Computed values

Ba10Cu5O17 [P-1] by r2SCAN → maximum on-site magnetic moment 0.36 Bohr magnetons, saturation magnetic polarisation Js 0.00 T, spin polarization ratio at the Fermi energy (absolute value) 0.00 %, min(E_non-FM) − EFM -6 meV per magnetic atom
Rb2Mn3O4 [C2/c] by r2SCAN+U → maximum on-site magnetic moment 3.98 Bohr magnetons, saturation magnetic polarisation Js 0.00 T, min(E_non-FM) − EFM -124 meV per magnetic atom
WCo3 [P-6m2] by r2SCAN → maximum on-site magnetic moment 1.98 Bohr magnetons, saturation magnetic polarisation Js 0.00 T, spin polarization ratio at the Fermi energy (absolute value) 0.00 %, min(E_non-FM) − EFM -5 meV per magnetic atom
Mn3GeN [I4/mcm] by r2SCAN → maximum on-site magnetic moment 3.24 Bohr magnetons, saturation magnetic polarisation Js 0.60 T, spin polarization ratio at the Fermi energy (absolute value) 24 %, min(E_non-FM) − EFM -220 meV per magnetic atom [measured: saturation moment per atom 0.158 μB (T4 tetragonal, approximate, extrapolated to 0 K and infinite field)]
Ti5P3 [P63/mcm] by r2SCAN (remark: the magnetic order is undecided) → maximum on-site magnetic moment 0.23 Bohr magnetons, saturation magnetic polarisation Js 0.10 T, spin polarization ratio at the Fermi energy (absolute value) 22 %, min(E_non-FM) − EFM 1 meV per magnetic atom
Ti5Sb [P-62m] by r2SCAN → maximum on-site magnetic moment 0.42 Bohr magnetons, saturation magnetic polarisation Js 0.00 T, spin polarization ratio at the Fermi energy (absolute value) 9 %
Mn3V2Si3O12 [Ia-3d] by r2SCAN+U (remark: the magnetic order is undecided) → maximum on-site magnetic moment 4.40 Bohr magnetons, saturation magnetic polarisation Js 1.07 T, min(E_non-FM) − EFM 0.0 meV per magnetic atom
V6FeNi [Pm-3] by r2SCAN → maximum on-site magnetic moment 1.48 Bohr magnetons, saturation magnetic polarisation Js 0.00 T, spin polarization ratio at the Fermi energy (absolute value) 0.00 %, min(E_non-FM) − EFM -9 meV per magnetic atom
CaTi2Bi2O [P4/mmm] by r2SCAN → maximum on-site magnetic moment 0.51 Bohr magnetons, saturation magnetic polarisation Js 0.00 T, spin polarization ratio at the Fermi energy (absolute value) 0.00 %, min(E_non-FM) − EFM -20 meV per magnetic atom
CuZrTiS4 [Imma] by r2SCAN (remark: the magnetic order is undecided) → maximum on-site magnetic moment 0.48 Bohr magnetons, saturation magnetic polarisation Js 0.06 T, spin polarization ratio at the Fermi energy (absolute value) 57 %, min(E_non-FM) − EFM 2 meV per magnetic atom
TiNb4S8 [P63/mmc] by r2SCAN+rVV10 → maximum on-site magnetic moment 0.25 Bohr magnetons, saturation magnetic polarisation Js 0.01 T, spin polarization ratio at the Fermi energy (absolute value) 72 %, min(E_non-FM) − EFM 6 meV per magnetic atom
LiLa2FeO6 [R-3] by r2SCAN+U → maximum on-site magnetic moment 2.65 Bohr magnetons, saturation magnetic polarisation Js 0.00 T, min(E_non-FM) − EFM -9 meV per magnetic atom
thiospinel magnesium thiochromite by HSE06 → maximum on-site magnetic moment 2.87 Bohr magnetons, saturation magnetic polarisation Js 0.53 T, min(E_non-FM) − EFM 10 meV per magnetic atom
post-perovskite calcium iridate by r2SCAN (remark: the magnetic order is undecided) → maximum on-site magnetic moment 0.45 Bohr magnetons, saturation magnetic polarisation Js 0.21 T, spin polarization ratio at the Fermi energy (absolute value) 95 %, min(E_non-FM) − EFM -2 meV per magnetic atom [measured: saturation moment per atom 0.008 μB (polycrystal, 5 K, SQUID magnetometry)]
TiAuAl [P63/mmc] by r2SCAN → maximum on-site magnetic moment 0.81 Bohr magnetons, saturation magnetic polarisation Js 0.00 T, spin polarization ratio at the Fermi energy (absolute value) 0.00 %, min(E_non-FM) − EFM -13 meV per magnetic atom
Ca3Mo2O7 [Cc] by r2SCAN+U+rVV10 → maximum on-site magnetic moment 1.04 Bohr magnetons, saturation magnetic polarisation Js 0.00 T, min(E_non-FM) − EFM -41 meV per magnetic atom
spinel iron orthogermanate by HSE06 → maximum on-site magnetic moment 3.48 Bohr magnetons, saturation magnetic polarisation Js 0.00 T, min(E_non-FM) − EFM -3 meV per magnetic atom [measured: ordered moment 3 μB (for Fe, give or take 0.1, in a non-coplanar order with six propagation vectors, by neutron diffraction, on a single crystal)]
La12Co6Pb [Im-3] by r2SCAN → maximum on-site magnetic moment 0.94 Bohr magnetons, saturation magnetic polarisation Js 0.01 T, spin polarization ratio at the Fermi energy (absolute value) 1 %, min(E_non-FM) − EFM -17 meV per magnetic atom
CoTeO4 [P21/c] by HSE06 → maximum on-site magnetic moment 2.63 Bohr magnetons, saturation magnetic polarisation Js 0.00 T, min(E_non-FM) − EFM -10 meV per magnetic atom
V5Cr4Ru [P4/mmm] by r2SCAN (remark: the magnetic order is undecided) → maximum on-site magnetic moment 1.67 Bohr magnetons, saturation magnetic polarisation Js 0.18 T, spin polarization ratio at the Fermi energy (absolute value) 63 %
NbCoB2 [Pnma] by r2SCAN → maximum on-site magnetic moment 1.12 Bohr magnetons, saturation magnetic polarisation Js 0.00 T, spin polarization ratio at the Fermi energy (absolute value) 0.00 %, min(E_non-FM) − EFM -18 meV per magnetic atom
Mn2SiO4 [Pnma] by r2SCAN+U → maximum on-site magnetic moment 4.26 Bohr magnetons, saturation magnetic polarisation Js 0.00 T, min(E_non-FM) − EFM -23 meV per magnetic atom [measured: ordered moment 2.56 μB (tephroite, single crystal, for Mn, 20 K, M1 site, antiferromagnetic component, in applied magnetic field, polarized neutron diffraction)]
BiMg2FeO6 [R3] by r2SCAN → maximum on-site magnetic moment 3.85 Bohr magnetons, saturation magnetic polarisation Js 0.00 T, min(E_non-FM) − EFM -25 meV per magnetic atom
FeAs2O6 [P-31m] by r2SCAN+U → maximum on-site magnetic moment 3.55 Bohr magnetons, saturation magnetic polarisation Js 0.00 T, min(E_non-FM) − EFM -4 meV per magnetic atom
Ti2CrRh [Fm-3m] by r2SCAN → maximum on-site magnetic moment 1.78 Bohr magnetons, saturation magnetic polarisation Js 0.17 T, spin polarization ratio at the Fermi energy (absolute value) 78 %, min(E_non-FM) − EFM 103 meV per magnetic atom
La2GdO3 [Immm] by r2SCAN → maximum on-site magnetic moment 6.90 Bohr magnetons, saturation magnetic polarisation Js 0.00 T, spin polarization ratio at the Fermi energy (absolute value) 0.00 %, min(E_non-FM) − EFM -13 meV per magnetic atom
CoRuGa [P63/mmc] by OFR2 → maximum on-site magnetic moment 1.02 Bohr magnetons, saturation magnetic polarisation Js 0.62 T, spin polarization ratio at the Fermi energy (absolute value) 42 %, min(E_non-FM) − EFM 21 meV per magnetic atom
hexagonal nickel(II) telluride by r2SCAN (remark: the magnetic order is undecided) → maximum on-site magnetic moment 0.46 Bohr magnetons, saturation magnetic polarisation Js 0.00 T, spin polarization ratio at the Fermi energy (absolute value) 0.00 %, min(E_non-FM) − EFM -2 meV per magnetic atom
vanadyl hydroxide [C2/c] by r2SCAN+U+rVV10 (remark: the magnetic order is undecided) → maximum on-site magnetic moment 0.74 Bohr magnetons, saturation magnetic polarisation Js 0.23 T, min(E_non-FM) − EFM 0.0 meV per magnetic atom
SrFeC [P4/nmm] by r2SCAN+rVV10 → maximum on-site magnetic moment 1.50 Bohr magnetons, saturation magnetic polarisation Js 0.00 T, spin polarization ratio at the Fermi energy (absolute value) 0.00 %, min(E_non-FM) − EFM -53 meV per magnetic atom
pyrochlore Lu2V2O7 [Fd-3m] by HSE06 → maximum on-site magnetic moment 0.82 Bohr magnetons, saturation magnetic polarisation Js 0.19 T, min(E_non-FM) − EFM 5 meV per magnetic atom [measured: ordered moment 0.95 μB (powder, for V, 5 K, SQUID saturation moment per V), net moment 0.176 μB/atom (at 5 K, by magnetisation measurements, on a polycrystal)]
Li3WO4 [P2/c] by r2SCAN (remark: the magnetic order is undecided) → maximum on-site magnetic moment 0.34 Bohr magnetons, saturation magnetic polarisation Js 0.00 T, min(E_non-FM) − EFM -5 meV per magnetic atom